Calculated properties

* CaHgI2 in R-3m, +4.5% biaxial strain in the (11-20) plane: DFT (r2SCAN) average volume per atom 46.7 Å³ per atom
* Sn3Ge2S10 in P-3m1: DFT-LDA average volume per atom 20.5 Å³ per atom
* Al4Sc5Y in P4/mmm: DFT (r2SCAN) average volume per atom 21.2 Å³ per atom
* Zn4RuTi3 in P4/mmm: HSEsol average volume per atom 14.7 Å³ per atom
* NiAs-type MgTe in P63/mmc, +1% biaxial strain in the (0001) plane: PET-MAD-S 1.6 (machine-learned potential) average volume per atom 26.7 Å³ per atom; vs measured: unstrained MgTe (P63mc): volume = 33.00 Å³/atom (diffraction)
* face-centered cubic Zn: DFT (PBEsol) average volume per atom 14.2 Å³ per atom; vs measured: Zn (P63/mmc): volume = 15.21 Å³/atom (diffraction)
* ZnBe2MgS4 in P-42m, +1% equibiaxial strain in (001): SOGGA average volume per atom 17.3 Å³ per atom
* GaNi4Zr in F-43m: SOGGA average volume per atom 12.5 Å³ per atom
* SrAsH in P21/m: DFT (PBEsol) average volume per atom 21.4 Å³ per atom
* InAgBr4 in I-4, P = 3 GPa: PBEsol+D3(BJ) (remark: doubtful: it relaxed to a cell whose proportions differ from the given one's by over 8%) average volume per atom 26.1 Å³ per atom
* Ge in Cmcm: DFT (PBEsol) average volume per atom 18.9 Å³ per atom; vs measured: Ge (Fd-3m): volume = 22.64 Å³/atom (298 K, diffraction)
* TaZr2N3 in Immm: DFT (PBEsol) average volume per atom 11.3 Å³ per atom